Calculated properties

| crystal | symmetry | system | experimental value | functional | remark | result |
|---|---|---|---|---|---|---|
| LiNi2Sn | Fm-3m | -1% biaxial strain in the (110) plane | unstrained LiNi2Sn (Fm-3m): volume 13.25 Å³/atom (diffraction) | PET-OMAD-S (machine-learned potential) | - | volume 12.8 Å^3/atom |
| Ge₂SbGaTe₅ | P3m1, #156 | (0001) in-plane biaxial strain of +1.6% | - | GGA-PBEsol | doubtful | DOS near E_F (about ±0.2 eV) 0.252 states/eV per atom |
| Hg₂Pb₂SeTe₃ | Cm, #8 | at the lattice parameters of Cd₂Hg₂SeTe₃ | - | GGA-PBE | - | calculated VBM–CBM gap 0.00 eV |
| Zr₄C₃N | Pm3̄m, #221 | - | - | GGA-PBEsol | - | density ρ 6.894 g/cm³; mean NN distance 2.320 Å; unit-cell parameter a 4.641 Å; mean bond length between the Zr site and its 6 nearest neighbours 2.320 Å |
| Ta2Si3Ge | Amm2 | - | - | SCAN | doubtful: it includes the strain energy of another functional's geometry | ΔE_f -0.30 eV/atom |
| L12 MnNi₃ | - | - | saturation moment per atom 1.02 μB (atomically ordered) | GGA-PBEsol | - | net magnetization 1.13 μB/atom |
| RhRu₂ | Cmcm, #63 | (100) in-plane biaxial strain of -2% | - | WC | - | calculated VBM–CBM gap 0.00 eV |
| In₂SeS | R3m, #160 | (0001) in-plane biaxial strain of +2.25% | - | HSE06@PBE | - | calculated VBM–CBM gap 0.36 eV |
| CuAgGeS₃ | Cm, #8 | - | - | SevenNet-l3i5 (machine-learned potential) | - | ΔE_f -0.27 eV/atom |
| wurtzite CuCl | P6₃mc, #186 | +1.6% strain along [11̄00], no Poisson relaxation | - | revPBE | - | lowest optical phonon frequency at Γ (imaginary shown as negative) 25.61 cm⁻¹ |
| Cr2Nb4Ge5 | Ibam | - | - | GGA-PBE | - | unit-cell parameter a 8.048 Å; unit cell dimension b 16.81 Å; unit-cell parameter c 5.095 Å |
| Si₅C₃Ge₂ | Imm2, #44 | +3% strain along [001], no Poisson relaxation | - | GGA-PBE | - | mean NN distance 2.033 Å; smallest first-neighbour distance of carbon 1.933 Å; longest C bond length in the first coordination shell 1.950 Å |
| Al₄NSb₃ | Cmmm, #65 | - | - | r²SCAN | - | volume 20.4 Å^3/atom |
| hcp Pd | P6₃/mmc, #194 | (101̄0) in-plane biaxial strain of +1% | unstrained Pd (Fm-3m): volume 14.75 Å³/atom (diffraction) | EAM (force field) | - | volume 15.0 Å^3/atom |
| Al₃InB₂N₆ | P3m1, #156 | - | - | HSE | - | calculated VBM–CBM gap 2.15 eV |
| Al₄Cu | Ccce, #68 | pressurized to 7.5 GPa | - | GGA-PBEsol | - | longest Al bond length in the first coordination shell 2.986 Å; ΔV/V_0 -7.468 % |
| MgSiSb₂ | R3m, #160 | - | - | PET-OMAD-S (machine-learned potential) | - | volume 30.2 Å^3/atom |
| bcc Fe | Im-3m | +3% biaxial strain in the (001) plane, other dimensions held | unstrained Fe (α, bcc, Im-3m): saturation moment per atom 2.216 μB | GGA-PBEsol | - | net magnetization 2.25 μB/atom |
| OsMnSr₂O₆ | P4/mmm, #123 | - | - | GGA-PBE | - | DOS near E_F (about ±0.2 eV) 0.442 states/eV per atom; spin polarization near E_F 33.29 %; max. atomic spin moment m_s 3.190 μ_B |
| MgCr2O4 | Cmc21 | -0.5% uniaxial strain along [001] | unstrained MgCr2O4 (Fd-3m): volume 10.33 Å³/atom (diffraction) | GGA-PBE | - | volume 9.5 Å^3/atom |
| OsS₂ | Pnnm, #58 | - | OsS2 (Pa-3): volume 14.79 Å³/atom (diffraction) | GGA-PBE | - | volume 15.9 Å^3/atom |
| Mo₄W | I4/m, #87 | under biaxial strain of +1.5% in the (100) plane, other dimensions fixed | - | LDA | - | DOS near E_F (about ±0.2 eV) 0.583 states/eV per atom; energy difference ΔE with respect to the unstrained lattice 13.04 meV/atom; average in-plane stress (tensile positive) 9.724 GPa |
| Pb₂Sn₂Se₃Te | P4/mmm, #123 | - | - | SevenNet-0 (machine-learned potential) | - | ΔE_f -0.45 eV/atom |
| BiSe | Fm3̄m, #225 | pressurized to 2 GPa | - | GGA-PBEsol | - | calculated VBM–CBM gap 0.00 eV |